DFT results

Compound; Symmetry; System; Method; Cell volume per atom [Å^3/atom]; expt.
L12 Pt3Sn; Pm-3m; -; PET-OMAD-S (machine-learned potential); 16.0; volume 16.00 Å³/atom (diffraction)
Ba3GaPO7; P6_3mc; -; r2SCAN meta-GGA; 18.0; -
Zr2InC MAX phase; P63/mmc; -3% uniaxial strain along [0001]; r2SCAN meta-GGA; 18.1; -
TaS2; C2/m; -; optB88-vdW; 19.7; TaS2 (Fmm2): volume 35.06 Å³/atom (diffraction)
Pb3SnO4; Pm; -1% (001) biaxial strain; rev-vdW-DF2; 18.9; -
K2CdZnSb2; P-6m2; -; PET-MAD-S 1.6 (machine-learned potential); 32.8; -
CdZnSeTe; R3m; -; PET-OMat-S (machine-learned potential); 24.0; -
Co2CrFe3O8; R-3m; +0.75% (0001) biaxial strain; DFT (PBE); 10.5; -
Sn4STe3; Pm; -; DFT (PBEsol); 29.6; -
TiMnSi2; P2_1; -; PET-OMat-S (machine-learned potential); 13.4; -
Mg4SSeTe2; P-42m; -; MACE-MPA-0 (machine-learned potential); 29.6; -
ordered Ta0.5Nb0.5Al3; C2/m; pressurized to 2 GPa; MACE-MPA-0 (machine-learned potential); 15.2; -
TaVP2; Imm2; -; rVV10; 15.0; -
Ga2AlSbAs2; P3m1; -; WC; 24.8; -
Pb2HfNbO6; P4/mmm; -; MACE-MPA-0 (machine-learned potential); 14.2; -
Ti5V2C2N5; R3m; -1.5% (0001) biaxial strain; PET-OMAD-S (machine-learned potential); 9.0; -
Hf4CN3; Cmmm; -1.5% uniaxial strain along [010]; DFT (PBEsol); 11.4; -
GaAl2As2P; Cm; uniaxial strain ∥ [100]: +3.6%; GFN1-xTB (tight binding); 22.5; -
Sm2NbVO8; I-4; -; DFT (PBEsol); 12.5; -
WAg; Cmmm; -; EAM (force field); 17.0; -
SiO2; P6222; -1% biaxial strain in the (10-10) plane; DFT (PBEsol); 13.7; unstrained SiO2 (P6222): volume 13.23 Å³/atom (diffraction)
ordered YNi4Ga0.5Al0.5; Cmmm; -; PET-OMat-S (machine-learned potential); 14.1; -
GeSiN2O; Cc; -; DFT (PBE); 13.3; -
fergusonite YTaO4; C2/c; -; DFT (PBEsol); 12.1; YTaO4 (P2/c): volume 12.25 Å³/atom (diffraction)